DFT results

Crystal & Space group & System & Method & Remark & Atomic volume [A^3/atom] & lab value \\
\hline
ordered NiGe$_{0.5}$Si$_{0.5}$ & P2$_1$/m, #11 & - & PET-OMat-S (machine-learned potential) & - & 12.9 & - \\
YbGeP2 & P3m1 & - & DFT (r2SCAN) & - & 25.8 & - \\
GaAlP2 & Ima2 & - & PET-OMAD-S (machine-learned potential) & - & 20.3 & - \\
NiCo$_3$Si$_8$ & R$\bar{3}$m, #166 & under 7.5 GPa & SevenNet-0 (machine-learned potential) & - & 12.4 & - \\
α-trisilicon tetranitride & - & - & non-SCC DFTB (tight binding) & - & 10.4 & volume = 10.49 Å³/atom (diffraction) \\
ordered Hf$_{0.25}$Zr$_{0.75}$O$_2$ & I$\bar{4}$2m, #121 & - & SevenNet-l3i5+D3(BJ) (machine-learned potential) & - & 11.4 & - \\
Cu$_3$In$_2$AlO$_6$ & P$\bar{3}$m1, #164 & - & PBEsol+U & - & 12.4 & - \\
HfNb$_2$VC$_4$ & R3m, #160 & - & DFT-PBE & - & 11.0 & - \\
RbKCu$_2$O$_4$ & Amm2, #38 & -1.6% isotropic strain within the (001) plane & MACE-MPA-0+D3(BJ) (machine-learned potential) & doubtful: it relaxed to a cell whose proportions differ from the given one's by over 8% & 17.7 & - \\
PbSi$_4$CGe$_4$ & R3m, #160 & - & GFN1-xTB (tight binding) & - & 21.7 & - \\
K$_4$NiCo$_2$O$_6$ & C2/m, #12 & - & PBE+U & - & 17.3 & - \\
In$_2$Al$_4$N$_5$Sb & P3m1, #156 & +2% isotropic strain within the (0001) plane & DFT (LDA) & - & 14.4 & - \\